First-principles data

## tetragonal Se4Ti5(101) surface (I4/m), 12.9 Å thick film
DFT (PBEsol) results
density of states within about 0.2 eV of the Fermi energy: 0.916 states/eV per atom

## orthorhombic AsHf3P (Cmcm)
MS0 results
density of states within about 0.4 eV of the Fermi energy: 0.520 states/eV per atom

## CTaTiZn, (11-20)-oriented slab, about 9 Å thick, orientation given in the ordered crystal's axes, with aluminum in place of the outermost titanium
DFT (PBEsol) results
electron work function: 4.08 eV

## orthorhombic AgGaSc (Immm)
HSE06 hybrid DFT results
calculated electronic band gap: 0.00 eV

## GaAlSb2 (I-42d), (110) surface, 4.3 Å film
r2SCAN meta-GGA results
ionization potential (IP): 5.21 eV

## Mg2Ga2Te2Se3 (C2/m)
PET-OMAD-S+D3(BJ) (machine-learned potential) results
volume: 24.2 Å³ per atom

## tetragonal CsFI(110) surface (I4/mmm), 6.2 Å thick film
r2SCAN meta-GGA results
ionization potential (IP): 5.48 eV

## trigonal Br6CsInPb (P312)
HSE06 hybrid DFT results
calculated electronic band gap: 3.56 eV

## Tl5Br4I (C2/m), (110) surface, 8.9 Å film
DFT (PBEsol) results
ionization potential (IP): 5.37 eV

## cubic CuIn8Ir3 (Pm-3m)
PET-MAD-S 1.6 (machine-learned potential) results
transverse acoustic velocity vT in polycrystalline form: 1.625 km s⁻¹
Debye temperature from elastic wave velocities: 196.8 K

## TiPt (P4/mmm), (110) surface, 13.8 Å film
r2SCAN+SOC results
density of states within about 0.2 eV of the Fermi energy: 1.208 states/eV per atom

## alpha-niobium(IV) oxide (I41/a), neutral niobium vacancy (site 1 of 2), Nb-rich limit, 48-atom supercell
DFT (PBEsol) results
remark: doubtful
formation enthalpy: 2.68 eV

## BaMgZn2Ga2 (P-3m1), (11-20) surface, 6.6 Å film
HSE12s results
electron work function: 3.40 eV

## In2Ga2Se3Te (P1), Hg substituting for Ga (next to 1 Ga and 3 Se), 1 in 8
HSE06+D3(BJ) results
calculated largest Eg near the Fermi energy: 0.946 eV
calculated HOMO-LUMO gap: 0.000 eV

## tetragonal CS3Sc4(100) surface (I4/mmm), 5.0 Å thick film
HISS results
electron work function: 2.71 eV

## monoclinic Ag2GeHgSTe3 (Cm)
DFT (PBEsol) results
calculated HOMO-LUMO gap: 0.000 eV

## tetragonal Ge3SrZn4 (P4/mmm), neutral strontium vacancy, supercell of 32 atoms
r2SCAN meta-GGA results
avg. 1NN radial relaxation around the defect (+ outward, − inward): -0.066 Å
maximum change in position of a host atom: 0.125 Å

## rhombohedral P4SbY5 (R-3m)
HSE06 hybrid DFT results
calculated electronic band gap: 0.00 eV

## orthorhombic BaSe3 (barium triselenide) (Cmcm)
HISS results
calculated largest Eg near the Fermi energy: 1.512 eV
calculated HOMO-LUMO gap: 1.512 eV
isotropic shear modulus μ (Hill approximation): 9.14 GPa
E_Hill: 23.85 GPa
Poisson's ratio (Hill): 0.304
measured: BaSe3 (P-421m): band gap 1.6 eV (powder, optical absorption edge)

## CoAsS (Pca21), (010) surface, 11.0 Å film
HSE06 hybrid DFT results
calculated electronic band gap: 1.01 eV
measured: bulk CoAsS (cobaltite, Pca21): band gap 0.5 eV

## tetragonal AlPd5Ta (P4/mmm), substitutional zirconium impurity at the tantalum site, 1 out of 4
r2SCAN meta-GGA results
density of states within about 0.4 eV of the Fermi energy: 0.229 states/eV per atom

## rhombohedral HfN7NbZr5 (R3m), neutral hafnium-on-zirconium antisite (site 4 of 5), relative to the pure elements, supercell of 42 atoms
DFT (PBEsol) results
formation enthalpy: 0.08 eV

## monoclinic GeIn2Na2Se6 (Cc)
r2SCAN meta-GGA results
lattice constant a: 12.75 Å
unit cell dimension b: 8.262 Å
cell parameter along the c axis: 12.94 Å

## tetragonal Ag2Si2Sr (I4/mmm), neutral silicon vacancy, relative to the pure elements, supercell of 25 atoms
DFT-LDA results
remark: doubtful: it includes the strain energy of another functional's geometry
formation enthalpy: 1.89 eV